Eu2SiO4 (P21/c): calculated and measured properties

Density
- calculated, DFT (r2SCAN): 6.79 g/cm³
- experiment: 6.67 g/cm³ (monoclinic, single crystal, 293 K)

Band gap
- calculated, hybrid DFT (HSE06): 2.47 eV
- calculated, DFT (r2SCAN): 0.56 eV
- experiment: 2.5 eV (295 K, optical absorption edge)